Within HSE, Mg7Cd2O9 (space group Immm) is found to have a calculated band gap of 4.07 eV. Within r²SCAN, TlCaN (space group P4/nmm, tetragonal) is found to have a calculated band gap of 0.00 eV. Within r²SCAN, CdSc2O4 (space group Cmcm) is found to have a calculated band gap of 3.67 eV. Within HSE, KBaZnAlTe4 (space group I222, orthorhombic) is found to have a calculated band gap of 2.30 eV. Within HSE, PdTi7Ge16O48 (space group P2, monoclinic) is found to have a calculated band gap of 3.54 eV. MoPt2 (space group Immm, orthorhombic) was studied in r²SCAN, where its calculated band gap equals 0.00 eV. Within r2SCANh, Ag16Al16GeSe23S8 (space group P2) is found to have a calculated band gap of 1.28 eV. Within r²SCAN, Zr8GeSi7 (space group C2) is found to have a calculated band gap of 0.00 eV. Within DD-r2SCANH with spin-orbit coupling, CdP2H (space group P21/c, monoclinic) is found to have a calculated band gap of 1.77 eV. Within HSE, HgAu2O(CO3) (space group P1) is found to have a calculated band gap of 2.48 eV. Within r²SCAN, InNb6Te3Se5 (space group P-6, hexagonal) is found to have a calculated band gap of 0.00 eV. Within HSEsol, Y2ThSiON4 (space group I4/mcm, tetragonal) is found to have a calculated band gap of 3.07 eV. delafossite CuAlO2 (space group R-3m, rhombohedral) was studied in HSE, where its calculated band gap equals 3.52 eV. Within r²SCAN, EuYPd6 (space group P4/mmm, tetragonal) is found to have a calculated band gap of 0.00 eV. Ag32O16N15HS8 (space group P1, triclinic) was studied in r2SCANh, where its calculated band gap equals 1.56 eV. KNa11Rh6F36 (space group P321, trigonal) was studied in HSE, where its calculated band gap equals 2.35 eV. Within HSE, GaAlGe2Se2 (space group R3m, rhombohedral) is found to have a calculated band gap of 1.29 eV. Na2NiGa6Al20O41 (space group Cm, monoclinic) was studied in HSE, where its calculated band gap equals 4.50 eV. Within r²SCAN, LaAl3Te6 (space group I422) is found to have a calculated band gap of 1.56 eV. Within HSE, NaFe2(AsO4)(SO4)2 (space group P-1, triclinic) is found to have a calculated band gap of 3.80 eV. Within HSE, Zr2GeSeS4 (space group P3m1, trigonal) is found to have a calculated band gap of 0.98 eV. Within HSE, Cs2ZnBe2Te4 (space group Ibam, orthorhombic) is found to have a calculated band gap of 2.73 eV. AgCdGaTe3 (space group Cm) was studied in HSE06+D3, where its calculated band gap equals 0.84 eV. Sc3InO6 (space group Pcca, orthorhombic) was studied in HSE, where its calculated band gap equals 4.86 eV. MgZnO2 (space group R-3m) was studied in G0W0 with spin-orbit coupling, where its calculated band gap equals 5.28 eV. In the lab, MgZnO2 (alloy, P63mc) shows a band gap of 4.5 eV (film). Cs3Mo2N5 (space group I41, tetragonal) was studied in HSE, where its calculated band gap equals 2.48 eV. Within HSE, TlPr7V4O16(AsO4)4 (space group I-42m, tetragonal) (remark: 4f levels left out) is found to have a calculated band gap of 3.34 eV. Within r2SCANh, La7Cu8GaO16 (space group P-1, triclinic) is found to have a calculated band gap of 2.97 eV. AlOF (space group Pnma) was studied in HSE, where its calculated band gap equals 7.54 eV. Within r2SCANh, InVO4 (space group Cmcm) is found to have a calculated band gap of 4.55 eV. Within r2SCAN+rVV10, Cd2SnGeN4 (space group I-4, tetragonal) is found to have a calculated band gap of 0.50 eV. Within HSE, Ca8MgCd3As4Te6 (space group P3m1, trigonal) is found to have a calculated band gap of 1.48 eV.